Simulation summary

According to PBE, Zr$_2$TiZn (#225) has a volume of 19.5 Å³ per atom.
According to LAK, BaMg$_2$P$_2$ (#139) has a volume of 24.3 Å³ per atom.
According to r2SCAN+U, Rb$_2$Fe$_2$O$_5$ (#12) has a volume of 15.0 Å³ per atom.
At the r2SCAN+rVV10 level, CaRu2P2 (I4/mmm) shows a volume of 15.9 Å³ per atom.
According to r²SCAN, CuV$_3$S$_6$ (#146) has a volume of 17.7 Å³ per atom.
According to r²SCAN, MnNb4N5 (Pmm2) has a volume of 10.6 Å³ per atom.
According to PBE, fluorite-type mercury difluoride has a volume of 15.0 Å³ per atom. Experimentally, it has a volume of 14.17 Å³/atom (diffraction).
According to r²SCAN, Li6PdBr8 (Pmmm) has a volume of 23.0 Å³ per atom.